Computed values

According to vdW-DF, MgBi₂TiO₆ in R3̄ (biaxial ε_∥ = -3%, (0001) plane) has an atomic volume of 12.5 Å^3/atom.
According to PBE+D3, Sr2CaF6 in Immm (+2.4% biaxial strain in the (001) plane) has an atomic volume of 15.8 Å^3/atom.
At the DFT (PBE) level, yttrium orthoaluminate (YAlO₃) in R32 shows an atomic volume of 11.6 Å^3/atom. Experimentally, YAlO3 (P63/mmc) has a volume of 12.34 Å³/atom (diffraction).
According to DFT (PBEsol), BaInP in I41md (at 4.5 GPa) has an atomic volume of 26.4 Å^3/atom.
At the DFT (PBEsol) level, Cs₂Pb₂Cl₃Br₃ in Pmmm (ε_[010] = +2.4%, uniaxial) shows an atomic volume of 38.6 Å^3/atom.
At the LAK level, V₄CN₃ in Cmmm shows an atomic volume of 9.0 Å^3/atom.
At the MACE-MPA-0 (machine-learned potential) level, TaSbO₅ in I4mm shows an atomic volume of 19.0 Å^3/atom.
According to DFT (PBEsol), Na₃Ba₃BiP₂ in P6̄ has an atomic volume of 30.3 Å^3/atom.